Computed values

Task: estimate the DFT-LDA result for Li2TeO3 (space group Cc) (+1% biaxial strain in the (100) plane).
Answer: electron effective mass 0.84 m_e

Task: estimate the PBE+D3(BJ) result for BiBrSb (space group #8).
Answer: mean distance from the Br site to its first shell of neighbours 2.774 Å

Q: What does DFT-LDA give for 1T-HfSe₂ (space group #164) (-3% (0001) biaxial strain)?
A: The volume is 22.1 Å³/atom.

Task: estimate the PET-MAD-S 1.6 (machine-learned potential) result for O₃SnSr (space group #74).
Answer: volume 13.3 Å³/atom
In the lab, O3SnSr (Pnma) shows a volume of 13.13 Å³/atom (diffraction).

Task: estimate the HSE06@PBE result for Nb₂O₆Pb (space group #146) (+0.5% (0001) biaxial strain).
Answer: calculated smallest direct gap 4.577 eV

Task: estimate the DFT (PBEsol) result for θ-Al₂O₃ (space group #12) (-3% biaxial strain parallel to (001), zero out-of-plane strain).
Answer: calculated smallest direct gap 5.393 eV
When unstrained Al2O3 (α, R-3c) is measured, the band gap is 8.8 eV (direct).

Q: What does DFT (PBEsol) give for AgGaTe₂ (space group #122)?
A: The calculated smallest direct gap is 0.271 eV.
In the lab, it shows a band gap of 1.32 eV (chalcopyrite, 298 K, direct).

Q: What does rSCAN give for Ni4HfZrSi4 (space group Cmmm) (+1% uniaxial strain along [010], other dimensions held)?
A: The density of states within about 0.2 eV of the Fermi level is 0.516 states/eV per atom.

Q: What does PBE+D3(BJ) give for BiTe (space group #216)?
A: The formation energy is 0.30 eV/atom.
Experiment gives BiTe (P-3m1) a formation enthalpy of -34 kJ/mol, or -0.1762 eV/atom (298 K, EMF of concentration cells).

Task: estimate the PET-OMAD-S (machine-learned potential) result for MnP-type GePt (space group #62) (-1% uniaxial deformation along [010]).
Answer: energy relative to the unstrained cell 0.469 meV/atom and uniaxial stress, positive in tension -0.900 GPa

Q: What does DFT (PBEsol) give for γ-In2Se3 (space group P61)?
A: The volume is 28.7 Å³/atom.
Measurements on it find a volume of 28.22 Å³/atom (diffraction).

Task: estimate the PET-OMat-S (machine-learned potential) result for BrGeI₂Rb (space group #8) (under uniaxial strain of +3.6% in the [001] direction, other dimensions fixed).
Answer: energy relative to the unstrained cell 1.958 meV/atom and uniaxial stress, positive in tension 0.368 GPa

Q: What does MACE-MPA-0 (machine-learned potential) give for HILi₆S₂ (space group #5)?
A: The lowest optical phonon at the zone centre (negative if imaginary) is 28.92 cm⁻¹.

Task: estimate the vdW-DF-C09 result for NiPt (space group #187) (+3.6% uniaxial deformation along [0001]) (remark: doubtful).
Answer: energy relative to the unstrained cell 15.54 meV/atom

Task: estimate the PET-OMAD-S (machine-learned potential) result for SnSi3C2Ge2 (space group Pm).
Answer: volume 15.7 Å³/atom

Q: What does PET-OMAD-S (machine-learned potential) give for CGe₃Si₃Sn (space group #25)?
A: The shear modulus (Hill average) is 50.10 GPa and the Young's modulus (Hill average) is 125.6 GPa.

Task: estimate the SevenNet-0 (machine-learned potential) result for GeSi₉ (space group #160).
Answer: shear modulus (Hill average) 45.74 GPa, Young's modulus (Hill average) 117.5 GPa, elastic constant C11 156.5 GPa, elastic constant C12 61.39 GPa, elastic constant C13 56.33 GPa and elastic constant C33 156.7 GPa

Q: What does DFT (PBE) give for NbC (space group P-6m2)?
A: The volume is 11.6 Å³/atom.
As measured, NbC (Fm-3m) has a volume of 11.16 Å³/atom (diffraction).

Q: What does r2SCAN meta-GGA give for Ta5TiC6 (space group C2/m) (+3% biaxial strain in the (001) plane)?
A: The lattice constant a is 16.82 Å, the lattice constant b is 3.244 Å, the lattice constant c is 5.373 Å, the density is 12.38 g/cm³, the mean distance to the nearest neighbour is 2.244 Å and the shortest distance from Ti to its first shell of neighbours is 2.244 Å.

Task: estimate the DFT (PBE) result for wurtzite CdSe (space group #186) (remark: without LO-TO splitting).
Answer: highest zone-center phonon 173 cm-1

Q: What does DFT (PBEsol) give for wurtzite AlP (remark: without LO-TO splitting)?
A: The highest zone-center phonon is 434 cm-1.

Q: What does DFT (PBEsol) give for O₃PbZr (space group #99) (lattice fixed to that of PbTiO₃)?
A: The electron effective mass is 0.29 m_e.

Task: estimate the r2SCAN meta-GGA result for AuHg (space group #194).
Answer: density of states within about 0.2 eV of the Fermi level 0.226 states/eV per atom and mean Fermi velocity 12.13 10⁵ m/s

Q: What does r2SCAN meta-GGA give for NiW (space group #123) (+1.6% (001) biaxial strain)?
A: The density of states within about 0.2 eV of the Fermi level is 0.819 states/eV per atom, the mean Fermi velocity is 4.249 10⁵ m/s and the mean in-plane stress, positive in tension is 6.517 GPa.

Task: estimate the rSCAN result for C₂GeSi₂Sn (space group #8) (+1.5% (100) biaxial strain).
Answer: volume 15.6 Å³/atom

Q: What does SevenNet-l3i5 (machine-learned potential) give for MgPbSSe (space group #123)?
A: The volume is 24.6 Å³/atom.

Task: estimate the DFT (PBE) result for chalcopyrite AgGaSe₂ (space group #122) (+1.5% (001) biaxial strain).
Answer: calculated smallest direct gap 0.271 eV
When unstrained AgGaSe2 (I-42d) is measured, the band gap is 1.77 eV (optical transmission edge).

Q: What does PBE+D3(BJ) give for Al₈BaCa (space group #65) (remark: doubtful: it includes the strain energy of another functional's geometry)?
A: The formation energy is -0.18 eV/atom.

Task: estimate the PBE+D3(BJ) result for MoPtS₄ (space group #187) (-0.8% uniaxial deformation along [11-20]).
Answer: density of states within about 0.2 eV of the Fermi level 0.548 states/eV per atom, energy relative to the unstrained cell 0.430 meV/atom and uniaxial stress, positive in tension -0.775 GPa

Q: What does DFT (PBE) give for Au₂Ni₃Sn₂ (space group #8) (under uniaxial strain of -2.4% in the [010] direction, other dimensions fixed)?
A: The mean distance to the nearest neighbour is 2.533 Å, the shortest distance from Ni to its first shell of neighbours is 2.447 Å and the longest distance from Ni to its first shell of neighbours is 2.778 Å.

Task: estimate the PBE0 result for HfO₆Pb₂Sn (space group #99).
Answer: calculated smallest direct gap 4.462 eV

Q: What does PBE+D3(BJ) give for MoNb₂S₈W (space group #156)?
A: The formation energy is -1.07 eV/atom.